{"formula": "tetragonal NaAu3ZrTe4", "sg": "P-42m, tetragonal", "case": "biaxial ε_∥ = -1.2%, (100) plane", "xc": "mTASK", "remark": "doubtful", "electron effective mass [m_e]": 2.55}
{"formula": "trigonal Ba3SrRh2O8", "sg": "P-3m1, trigonal", "xc": "r²SCAN", "density [g/cm³]": 5.732, "mean distance to the nearest neighbour [Å]": 2.093, "lattice constant a [Å]": 5.941, "lattice constant c [Å]": 7.898, "mean distance from the Sr site to its 6 nearest neighbours [Å]": 2.361}
{"formula": "rhombohedral LiN3", "sg": "R-3m, rhombohedral", "case": "applied [0001]–[1-100] shear of +3.38%", "xc": "PBEsol", "calculated smallest direct gap [eV]": 4.038}
{"formula": "orthorhombic AgC4N3", "sg": "Ima2, orthorhombic", "case": "at 6 gigapascals", "xc": "MS1", "remark": "doubtful", "electron effective mass [m_e]": 2.42}
{"formula": "triclinic C10H10Cl2CdN6O2", "sg": "P-1, triclinic", "xc": "rVV10", "remark": "doubtful: the cell isn't fully relaxed", "hole mass (harmonic mean over directions) [m_e]": 2.682}
{"formula": "orthorhombic MoOs3", "sg": "Pmmn, orthorhombic", "case": "biaxial ε_∥ = +0.75%, (100) plane", "xc": "OFR2", "density of states within about 0.2 eV of the Fermi level [states/eV per atom]": 0.786}
{"formula": "monoclinic Au6In2Ag", "sg": "C2/m, monoclinic", "xc": "PBEsol", "formation energy [eV/atom]": -0.11}
{"formula": "PbReF6", "sg": "R-3m", "xc": "PBEsol", "shear modulus (Hill average) [GPa]": 10.32, "Young's modulus (Hill average) [GPa]": 29.37, "elastic constant C11 [GPa]": 72.24, "elastic constant C12 [GPa]": 62.19, "elastic constant C13 [GPa]": 46.61, "elastic constant C33 [GPa]": 132.0}
{"formula": "monoclinic C8H8I4", "sg": "P2_1/c, monoclinic", "case": "under uniaxial strain of +1% in the [010] direction", "xc": "r²SCAN", "electron effective mass [m_e]": 1.77}
{"formula": "tetragonal CuFeBi", "sg": "P4/nmm, tetragonal", "xc": "SCAN+rVV10", "density of states within about 0.2 eV of the Fermi level [states/eV per atom]": 0.405, "spin polarisation near the Fermi level [%]": -27.70, "largest spin moment on one atom [μB]": 2.835}
{"formula": "monoclinic FeAu2Ag6", "sg": "C2/m, monoclinic", "xc": "HSE06", "calculated band gap [eV]": 0.00}
{"formula": "PdAgBr6", "sg": "C2/m", "case": "+1.5% biaxial strain in the (001) plane", "xc": "PBEsol+DMFT", "largest lasting moment of a d shell in the paramagnet [μB]": 0.034, "largest instantaneous moment of a d shell [μB]": 0.990, "mass enhancement of the quasiparticles": 1.004}
{"formula": "tetragonal Sc2MnAgC", "sg": "P4/mmm, tetragonal", "case": "applied [001]–[110] shear of +1.5%", "xc": "revTPSS", "magnetic moment [μB/atom]": 0.00}
{"formula": "rhombohedral RbK4CuAs2", "sg": "R-3m, rhombohedral", "xc": "HSE06", "remark": "doubtful", "hole mass (harmonic mean over directions) [m_e]": 1.027}
{"formula": "Mg4CdHgBe2Se8", "sg": "Pm", "xc": "PBEsol", "calculated smallest direct gap [eV]": 1.086}
{"formula": "beta-PbO", "sg": "Pbcm", "xc": "DD-RSH-CAM", "onset of strong absorption (10 per μm) [eV]": 3.828, "reflectance at 589 nm [%]": 18.56, "refractive index at 589 nm": 2.514, "extinction coefficient at 589 nm": 0.000, "refractive index at 193 nm": 1.997, "extinction coefficient at 193 nm": 1.676, "experiment": "refractive index 2.51 (massicot, at 589 nm)"}
{"formula": "MgBeZn2Se4", "sg": "I-42m", "xc": "r²SCAN", "formation energy [eV/atom]": -1.01}
{"formula": "monoclinic CoNiRhSe4", "sg": "Cm, monoclinic", "xc": "PBEsol", "density of states within about 0.2 eV of the Fermi level [states/eV per atom]": 0.741}
{"formula": "cubic TlYbBr3", "sg": "Pm-3m, cubic", "xc": "MACE-MPA-0 (machine-learned potential)", "shear modulus (Hill average) [GPa]": 9.35, "Young's modulus (Hill average) [GPa]": 24.37, "elastic constant C11 [GPa]": 45.90, "elastic constant C12 [GPa]": 8.01, "elastic constant C44 [GPa]": 5.58, "Poisson's ratio (Hill average)": 0.303}
{"formula": "rhombohedral Cu6Ge", "sg": "R-3m, rhombohedral", "case": "at 6 gigapascals", "xc": "r²SCAN", "density of states within about 0.2 eV of the Fermi level [states/eV per atom]": 0.267}
{"formula": "orthorhombic S", "sg": "Cmcm, orthorhombic", "case": "at 4.5 gigapascals", "xc": "r2SCAN+D3(BJ)", "calculated band gap [eV]": 0.80, "experiment": "S (native sulfur, Fddd) at ambient pressure: band gap 2.6 eV (approximate)"}
{"formula": "orthorhombic Mg4La2NdCu4", "sg": "Immm, orthorhombic", "xc": "PBEsol", "remark": "doubtful: the cells may be in different spin or electronic states, so their differences needn't come from the stated change", "density of states within about 0.4 eV of the Fermi level [states/eV per atom]": 1.299, "spin polarisation near the Fermi level [%]": 47.45, "largest spin moment on one atom [μB]": 3.215}
{"formula": "tetrataenite (NiFe)", "xc": "EAM (force field)", "volume [Å³/atom]": 10.3, "experiment": "volume 11.49 Å³/atom (diffraction)"}
{"formula": "rhombohedral InGaAl5P7", "sg": "R3m, rhombohedral", "xc": "r²SCAN", "elastic constant C33 [GPa]": 173.5, "elastic constant C44 [GPa]": 42.85, "Poisson's ratio (Hill average)": 0.261, "Vickers hardness (empirical estimate) [GPa]": 7.394, "longitudinal speed of sound in a polycrystal [km/s]": 7.109, "transverse speed of sound in a polycrystal [km/s]": 4.041}
{"formula": "tetragonal Ta5CoSi2", "sg": "P-4m2, tetragonal", "xc": "PET-OMat-S (machine-learned potential)", "elastic constant C44 [GPa]": 54.71, "Poisson's ratio (Hill average)": 0.312, "longitudinal speed of sound in a polycrystal [km/s]": 4.765, "transverse speed of sound in a polycrystal [km/s]": 2.490, "elastic Debye temperature [K]": 329.7}
{"formula": "rhombohedral NaCdF3", "sg": "R3c, rhombohedral", "xc": "PBEsol", "bulk modulus [GPa]": 57}
{"formula": "trigonal Mg6Rh2Pt", "sg": "P-3m1, trigonal", "case": "biaxial ε_∥ = -1%, (0001) plane", "xc": "r²SCAN", "lattice constant a [Å]": 4.461, "lattice constant c [Å]": 8.548, "density [g/cm³]": 6.162, "mean distance to the nearest neighbour [Å]": 2.654, "shortest distance from Pt to its first shell of neighbours [Å]": 2.561, "longest distance from Pt to its first shell of neighbours [Å]": 2.696}
{"formula": "tetragonal CaOsPtSi2", "sg": "I-4m2, tetragonal", "xc": "r²SCAN", "density [g/cm³]": 9.430, "mean distance to the nearest neighbour [Å]": 2.561, "lattice constant a [Å]": 4.108, "lattice constant c [Å]": 10.05, "mean distance from the Os site to its 4 nearest neighbours [Å]": 2.411}
{"formula": "V2Ni3", "sg": "I4/mmm", "xc": "LDA", "calculated band gap [eV]": 0.00}
{"formula": "cubic Ag4CuIn", "sg": "F-43m, cubic", "xc": "LDA (VWN)", "density of states within about 0.2 eV of the Fermi level [states/eV per atom]": 0.328}
{"formula": "Pt2Mo-type VNi2", "sg": "Immm, orthorhombic", "case": "biaxial ε_∥ = +1.2%, (001) plane", "xc": "HSE06", "volume [Å³/atom]": 11.2, "experiment": "unstrained VNi2 (Immm): volume 11.57 Å³/atom (diffraction)"}
{"formula": "Ti2Co5NiAl4", "sg": "I4/mmm", "case": "+0.5% uniaxial strain along [001]", "xc": "HSE06", "volume [Å³/atom]": 11.8}